DFT results

optB88-vdW run on α-iron finished: electronic DOS in a window of about ±0.2 eV centered on the Fermi energy = 0.948 states/eV per atom, mean Fermi velocity ⟨v_F⟩ = 4.065 10⁵ m/s, near-E_F spin polarization = 46.12 %, single-crystal elastic constant C11 = 298.7 GPa, highest spin moment of any atom = 2.197 μ_B; vs expt.: C11 233 GPa (bcc, single crystal, 298 K), ordered moment 2.18 μB (for Fe, net of 3d and 4s parts, neutron diffraction)
r2SCAN+rVV10 run on ZrO2 (zirconium dioxide) [Pca2_1, #29] finished: hole effective mass (harmonic mean over directions) = 1.938 m₀
SevenNet-l3i5+D3(BJ) (machine-learned potential) run on Na3ZrF8 [Cmcm] finished: lowest ω_opt(Γ) (< 0 if imaginary) = 25.88 cm^-1
GFN1-xTB (tight binding) run on 2H-tungsten disulphide finished: volume = 17.1 Å³ per atom; vs expt.: volume 17.68 Å³/atom (diffraction)
DFT (r2SCAN) run on Br4CsI2NaPd [I-4m2, #119], at 3 GPa finished: volume = 30.6 Å³ per atom
WC run on CuPtTi2 [P4mm, #99] finished: electronic DOS in a window of about ±0.2 eV centered on the Fermi energy = 0.645 states/eV per atom, mean Fermi velocity ⟨v_F⟩ = 3.452 10⁵ m/s
PET-OMat-S (machine-learned potential) run on Cd4SSeTe2 [P4/mmm, #123] finished: volume = 25.8 Å³ per atom
DFT-PBEsol run on GeSc2Se4, sheet finished: ⟨d_NN⟩ = 2.614 Å, vertical height h between the lowest and highest atoms = 10.12 Å, a = 3.770 Å, average nearest-neighbor distance at the 6-coordinate Sc site = 2.691 Å
r2SCAN+rVV10 run on Co4GeSi [P-6m2, #187] finished: electronic DOS in a window of about ±0.2 eV centered on the Fermi energy = 0.795 states/eV per atom
GLLB-SC run on Ga2O3 (gallium(III) oxide) [C2/c, #15], on the lattice of Al2O3 finished: calculated min. direct gap = 5.263 eV; vs expt.: unstrained Ga2O3 (β, C2/m): smallest direct gap 4.9 eV (ARPES)
DFT (LDA) run on CdSnS3 [R32] (remark: doubtful: it includes the strain energy of another functional's geometry) finished: ΔE_f = -0.49 eV/atom
DFT-PBEsol run on AlAs2In [P3m1, #156] finished: ΔE_f = -0.12 eV/atom
DFT-PBE run on CrSi (chromium monosilicide) [P6_3/mmc, #194] finished: magnetic moment per atom = 0.95 μB per atom
PBE+D2 run on SiO2 [Fd-3m] finished: calculated energy band gap = 5.39 eV; vs expt.: SiO2 (phase not stated): band gap 9.0 eV (300 K)
DFT (LDA) run on K3PS2Se2 [Fmm2] finished: hole effective mass (harmonic mean over directions) = 1.065 m₀
DFT-PBE run on CGe3Si3Sn [Cm, #8], -2.25% biaxial strain in the (001) plane, other dimensions held (remark: doubtful) finished: E_strain = 12.80 meV per atom